DFT-r2SCAN predicts that cerium orthovanadate (P2/c) has an E_form of -3.15 eV atom⁻¹. spin-polarised G0W0 from HSE06 (with r²SCAN+U's spin-orbit coupling added) predicts that NaCuMnGeO4 (I-4) (start: HSE06) has a HSE06+G0W0 band gap with spin-orbit coupling of 2.20 eV, a conduction band edge spin splitting (HSE06+G0W0 with SOC) of 0.00 eV and an energy of the lowest unoccupied d state above the CBM (G0W0 on HSE06, with SOC) of 3.67 eV. DFT-PBEsol gives PbRhO3 (Pnma) a magnetic moment per atom of 0.00 μB per atom. a photovoltaic cell's simulation (drift-diffusion, with HSE06's gap and AMSET on r²SCAN's bands) predicts that K2Na7Sb3 (P-3m1) (light: sun, lifetime: 1, gap: HSE06, bands: semilocal) has a power conversion efficiency (PCE) under sunlight of 15.0 %, an open-circuit voltage under solar illumination of 0.58 V, a Jsc/Pin under sunlight of 357 mA/W and a J–V curve fill factor under solar irradiation of 73 %. DFT-r2SCAN gives Sr5C2Te (P-6m2) a density ρ of 2.92 g/cm^3, an energy above the convex hull of competing phases of 223 meV per atom, an energy of cohesion of 3.67 eV atom⁻¹ and a D(EF) of 0.46 per eV per atom. PBEsol+DMFT at 600 K, paramagnetic predicts that Zn11Cr4TiN16 (P-4) (double counting: following, bands: pbesol, kelvin: 600) has a charge gap of the paramagnetic DMFT solution of 0.0 eV, a DFT+DMFT mass enhancement factor of 1.30, a coefficient of the T-linear electronic heat capacity per formula unit in DMFT of 43.5 mJ/(mol K²), a largest long-lived local moment of the paramagnet along a single axis from dynamical mean-field theory of 0.40 μ_B and a maximum DMFT instantaneous local moment √⟨m_z²⟩ of 1.80 μ_B. DFT-r2SCAN gives Cu4MoO5 (Cm) a magnetic moment per atom of 0.00 μB per atom. DFT-r2SCAN gives Zr3Ti3Cr6Ge5Si (P-62m) a shear modulus G of 93 GPa and a tensile modulus of 223 GPa. an optimally tuned hybrid (PBE-based, with a spin-orbit correction) gives CaLaThB3N6 (P-1) an excess of the minimum direct energy gap over Eg as predicted by the optimally tuned hybrid of 0.04 eV. r²SCAN+rVV10 gives Mg2VSe4F (C2/m) (remark: the magnetic order is undecided) a maximum on-site magnetic moment of 1.98 μ_B, a magnetic polarization J of 0.17 T, an absolute value of the spin polarization at EF of 74 % and a magnetic energy difference ΔE = E_other − EFM (lowest-energy other order) of 0.0 meV per magnetic atom. DFT-r2SCAN gives Cu2RuO5 (Cmmm) an atomic volume of 11.8 Å^3/atom. r²SCAN+DMFT at 600 K with a fixed double counting predicts that Fe2Zn2C (P-3m1) (double counting: fixed, bands: r2scan, kelvin: 600) has a magnetic-ion share of the DMFT DOS at the gap edge where that share is smaller (0 if gapless or if a wide band sets the gap) of 0.00 %. DFT-HSE06 gives In23C40F37 (P-1) a calculated Eg of 0.00 eV. DFT-r2SCAN gives SrMnBi2 (I4/mmm) a maximum on-site magnetic moment of 4.29 μ_B, a magnetic polarization J of 0.00 T, an absolute value of the spin polarization at EF of 0.00 % and a magnetic energy difference ΔE = E_other − EFM (lowest-energy other order) of -262 meV per magnetic atom. When it is measured, the ordered moment is 3.75 μB (single crystal, for Mn, 10 K, single-crystal neutron diffraction). r²SCAN+rVV10 gives In2SiTe5 (P-1) a density ρ of 5.12 g/cm^3, an energy above the convex hull of competing phases of 83 meV per atom and an energy of cohesion of 3.06 eV atom⁻¹. r²SCAN+rVV10 predicts that Na15Sn4ReO18F2 (P2) has a density ρ of 4.61 g/cm^3, an energy above the convex hull of competing phases of 35 meV per atom and an energy of cohesion of 4.33 eV atom⁻¹. r²SCAN+rVV10 predicts that RuPoBr6 (P-1) (remark: the magnetic order is undecided) has a maximum on-site magnetic moment of 0.58 μ_B, a magnetic polarization J of 0.02 T, an absolute value of the spin polarization at EF of 99 % and a magnetic energy difference ΔE = E_other − EFM (lowest-energy other order) of 0.0 meV per magnetic atom. DFT-r2SCAN predicts that Ag3ZnO2 (P6_3/mmc) has a magnetic moment per atom of 0.00 μB per atom. DFT-r2SCAN predicts that Fe7OsPt8 (I4/mmm) has a magnetic moment per atom of 1.58 μB per atom. rev-vdW-DF2 predicts that La12Cu5Si3BSe12S16 (P1) has a density ρ of 5.20 g/cm^3 and an energy above the convex hull of competing phases of 22 meV per atom. r²SCAN+rVV10 gives Fe2SBr2 (F222) a maximum on-site magnetic moment of 3.23 μ_B, a magnetic polarization J of 0.00 T and a magnetic energy difference ΔE = E_other − EFM (lowest-energy other order) of -164 meV per magnetic atom. r²SCAN+rVV10 gives Mg5P3 (R-3m) a magnetic moment per atom of 0.00 μB per atom. DFT-r2SCAN gives K2CoO3 (Cmcm) a maximum on-site magnetic moment of 1.93 μ_B, a magnetic polarization J of 0.00 T and a magnetic energy difference ΔE = E_other − EFM (lowest-energy other order) of -30 meV per magnetic atom. DFT-r2SCAN predicts that CsBeVS3 (P21/m) has a density ρ of 3.54 g/cm^3, an energy above the convex hull of competing phases of 32 meV per atom and an energy of cohesion of 4.31 eV atom⁻¹. r²SCAN+U predicts that FeMoF6 (C2/m) has a shear modulus G of 26 GPa and a tensile modulus of 60 GPa. DFT-r2SCAN gives ZnNbF6 (P-1) an E_form of -3.00 eV atom⁻¹. PBEsol+DMFT at 600 K with a fixed double counting, paramagnetic predicts that MoMn2C (Cmcm) (double counting: fixed, bands: pbesol, kelvin: 600) has a charge gap of the paramagnetic DMFT solution of 0.0 eV, a DFT+DMFT mass enhancement factor of 1.53, a coefficient of the T-linear electronic heat capacity per formula unit in DMFT of 15.6 mJ/(mol K²), a largest long-lived local moment of the paramagnet along a single axis from dynamical mean-field theory of 0.49 μ_B and a maximum DMFT instantaneous local moment √⟨m_z²⟩ of 2.02 μ_B. DFT-r2SCAN predicts that FeNb2O3 (P4/mmm) has a density ρ of 6.78 g/cm^3, an energy above the convex hull of competing phases of 220 meV per atom, an energy of cohesion of 6.28 eV atom⁻¹ and a D(EF) of 0.29 per eV per atom. DFT-r2SCAN predicts that Ti4In3B2 (P6_3/mmc) has an atomic volume of 17.4 Å^3/atom. r²SCAN+rVV10 gives Ag2ZnSb (P-3m1) an atomic volume of 19.8 Å^3/atom. r²SCAN+rVV10 gives Ti3Cu3Sb4 (Cmcm) a maximum on-site magnetic moment of 0.52 μ_B, a magnetic polarization J of 0.00 T, an absolute value of the spin polarization at EF of 0.00 % and a magnetic energy difference ΔE = E_other − EFM (lowest-energy other order) of -5 meV per magnetic atom. DFT-r2SCAN gives Mg3Ta2N4 (R-3m) a density ρ of 7.85 g/cm^3, an energy above the convex hull of competing phases of 85 meV per atom, an energy of cohesion of 5.59 eV atom⁻¹ and a D(EF) of 0.40 per eV per atom.